First-principles data

crystal & symmetry & system & theory & remark & result & measured \\
\hline
CaZn4Al & Cmmm & - & r2SCAN meta-GGA & - & atomic volume 17.4 Å^3/atom & - \\
NiW$_{2}$Hf$_{3}$Si$_{3}$ & Amm2 & - & r2SCAN with spin-orbit coupling & - & average spin splitting at the Fermi level (r2SCAN) 113 meV & - \\
GaSbO4 & P21212 & gap: HSE06, wavelength: 532, thickness: 500 & r2SCAN with independent particles and HSE06's gap & - & independent-particle electronic dielectric constant 3.83 & - \\
RbLiO & P21/m & - & r2SCAN+rVV10 & - & atomic volume 17.1 Å^3/atom & RbLiO (Pnma): volume = 17.11 Å³/atom (diffraction) \\
CaLiAs & Pnma & - & HSE06 hybrid DFT & - & calculated direct gap E$_{g}$^dir 1.81 eV & - \\
Cs2Mo3O10 & C2/c & - & r2SCAN meta-GGA & - & static dielectric constant ε$_{0}$ 7.5 & - \\
ordered K$_{1.5}$Na$_{0.5}$AuP & Pm & - & r2SCAN+rVV10 & - & atomic volume 25.9 Å^3/atom & - \\
NaKTeS$_{2}$ & Cmc2$_{1}$ & - & r2SCAN+rVV10 & - & magnetic moment per atom 0.00 μ_B/atom & - \\
CsGeIBr$_{2}$ & Cmcm & - & r2SCAN+rVV10 & - & electron density-of-states effective mass 0.39 m_0; electron effective mass in the lightest direction 0.05 m_0; effective electron mass m$_{n}$* in the direction of largest mass 1.29 m_0; energy separation to the next conduction band at the CBM 0.42 eV; valence-band DOS effective mass 0.12 m_0; lowest hole effective mass in any crystal direction 0.06 m_0 & - \\
NaMgMoN3 & Cc & - & a learned potential, on a structure that the potential relaxed and DFT didn't & - & V$_{MLIP}$ (MLIP-relaxed geometry, not DFT-relaxed) 14.16 Å^3/atom; MLIP formation energy (MLIP-relaxed structure, no DFT relaxation) -0.549 eV/atom; MLIP energy above competing phases (MLIP-relaxed structure, no DFT relaxation) 114 meV per atom & - \\
D024 Pd$_{3}$Ti & P6$_{3}$/mmc & - & PBEsol, at 300 K with vibrations & - & mean atomic volume at T = 300 K from the PBEsol functional with lattice vibrations 14.61 Å^3/atom & Pd3Ti (Pm-3m): volume = 13.94 Å³/atom (diffraction) \\
Sn$_{2}$Cs$_{2}$S$_{5}$ & P$\bar{4}$3m & gap: G0W0, wavelength: 589, thickness: 500 & G0W0 from r2SCAN & - & calculated G₀W₀ quasiparticle gap to which the spectrum is aligned 4.04 eV & - \\
BiScLi$_{2}$ & Fm$\bar{3}$m & - & DFT (PBEsol) & - & density ρ 5.76 g/cm³; density of states at the Fermi level 0.98 per eV per atom & - \\
HgLiSbS$_{3}$ & Cc & - & r2SCAN+rVV10 & without LO-TO splitting & highest-frequency Γ mode without LO–TO splitting 350 cm-1 & - \\
AlZnCa & Imma & - & r2SCAN meta-GGA & - & magnetic moment per atom 0.00 μ_B/atom & - \\
HfSe3 & P21/m & - & r2SCAN+D4 & - & magnetic moment per atom 0.00 μ_B/atom & - \\
bismuth sulfide iodide & P4/nmm & - & HSE06 hybrid DFT & - & calculated energy band gap 0.85 eV & BiSI (Pnma): band gap = 1.59 eV \\
Fe2PtGe & F-43m & - & r2SCAN meta-GGA & - & site magnetic moment (max.) 3.07 Bohr magnetons; μ$_{0M}$ 1.24 T; abs(P(E$_{F}$)) 9 %; energy of the lowest non-ferromagnetic order relative to the ferromagnetic state 82 meV per magnetic atom & - \\
K2Cd2SnAs & P4mm & - & r2SCAN meta-GGA & - & r2SCAN resistivity of a square wire of width 8 nm at 300 K 26.4 μΩ·cm & - \\
AgLiO & I4/mmm & - & r2SCAN+rVV10 & - & magnetic moment per atom 0.00 μ_B/atom & - \\
Rh$_{3}$Tc$_{2}$Li & Amm2 & - & r2SCAN meta-GGA & - & heat of formation -0.08 eV/atom & - \\
ZnPd$_{3}$Ba$_{4}$P$_{4}$ & R3 & - & r2SCAN meta-GGA & - & density ρ 6.04 g/cm³; E$_{coh}$ 3.99 eV/atom; density of states at the Fermi level 0.712 per eV per atom & - \\
Cu2ZrCl6 & C2 & - & r2SCAN+rVV10 & - & magnetic moment per atom 0.00 μ_B/atom & - \\
BaAg2SnTe4 & I222 & - & r2SCAN+rVV10 & - & density ρ 6.08 g/cm³; ΔE vs. competing phases 32 meV per atom; E$_{coh}$ 3.39 eV/atom; density of states at the Fermi level 0.03 per eV per atom & - \\
SiHCl & Pnma & - & r2SCAN+rVV10 & - & heat of formation -0.57 eV/atom & - \\
Ca3La2Zn5Se4 & R-3m & - & r2SCAN, from the Fermi surface & - & mean plasma frequency 1.88 eV & - \\
SnNBr & Pmmn & - & r2SCAN+rVV10 & - & density ρ 5.58 g/cm³; ΔE vs. competing phases 177 meV per atom; E$_{coh}$ 3.50 eV/atom & - \\
BaPt2Al2 & P4/nmm & - & DFT (PBEsol) & - & magnetic moment per atom 0.00 μ_B/atom & - \\
NaInSe2 & Fdd2 & - & r2SCAN+rVV10 & - & bulk modulus B$_{0}$ 21 GPa & - \\
Ca$_{2}$MgB$_{2}$O$_{6}$ & C2/m & - & r2SCAN meta-GGA & - & electronic dielectric permittivity ε$_{el}$ (r2SCAN meta-GGA) 3.04 & - \\
MgBaSi & P4/nmm & - & r2SCAN meta-GGA & - & atomic volume 28.3 Å^3/atom & volume = 27.88 Å³/atom (diffraction) \\
GaTlO$_{3}$ & P6$_{3}$/mmc & - & r2SCAN meta-GGA & - & magnetic moment per atom 0.00 μ_B/atom & - \\